crystal, symmetry, case, theory, remark, calculated band-gap energy [eV], expt.
Ba3LaAg4, P4/mmm, "(110) surface, 11.1 Å film", HISS, -, 0.0, -
CrFe2Al, No. 216, -, PBEsol+DMFT, -, 0.0, -
Mn(0001), No. 194, d_slab = 4.0 Å, HSE, -, 0.0, "bulk Mn (β, P4132): band gap = 0 eV (metallic, no gap)"
Pd2Ge, No. 139, -, HSE, -, 0.0, -
HfTiSi(001), No. 129, d_slab = 14.5 Å, HSE, -, 0.0, -
delafossite PdCoO2, -, -, BEEF-vdW, -, 0.0, "band gap = 0 eV (delafossite, metallic, no gap)"
La4YSe5(110), No. 139, d_slab = 11.9 Å, HSE, -, 0.0, -
Ca2SnSe4, Pbam, "(010) surface, 5.8 Å film", HSE, -, 1.8, -
NbPtSi(110), No. 62, d_slab = 8.2 Å, HSE, -, 0.0, -
orthorhombic PtGe, -, -, HSE03, -, 0.0, "band gap = 0 eV (B31, a metal, no gap)"
HfSnS4, Pmc21, "sheet, 1 layer", r2SCAN+D3(BJ), -, 0.7, -
Ni2AuSn4(10-11), No. 166, d_slab = 7.2 Å, r²SCAN, -, 0.0, -
Sc2Pd2Ga, Immm, "(001) surface, 11.5 Å film", HSE, -, 0.0, -
ScAgGa, No. 71, -, HISS, -, 0.0, -
Mg4AgCu, No. 97, -, HISS, -, 0.0, -
TiSe2, No. 194, "two-dimensional structure, 2-layer stack", HSE06+D3(BJ), -, 0.0, "TiSe2 (normal phase, 3 trilayers, P-3m1): band gap = 0.04 eV (few layers, film, 3 layers, 300 K, ARPES lineshape fitting)"
LiLa2TaO6(11-20), No. 148, d_slab = 5.7 Å, HISS+SOC, -, 5.6, -
Sc2GaSn3, -, "(001) film, about 8 Å thick (on the ordered crystal's own axes)", HISS+SOC, -, 0.0, -
TaRh6Pt5(010), No. 65, d_slab = 5.8 Å, HSE, -, 0.0, -
CaSnSeO6, P312, -, GGA-PBEsol, -, 2.2, -
Pb4Sn4Te5Se3, No. 8, -, GW (G₀W₀@r2SCAN), "doubtful: the k-points may have missed a band edge, or a crossing of bands", 0.7, -
MnFe6Al5, -, "(010)-oriented film, ~12 Å slab cut parallel to the {110} planes of the cubic parent structure", DFT-LDA, -, 0.0, -
V5GaAl2(100), No. 139, d_slab = 3.7 Å, GGA-PBEsol, -, 0.0, -
K2Sn3Te5, No. 12, -, HSE, -, 0.3, -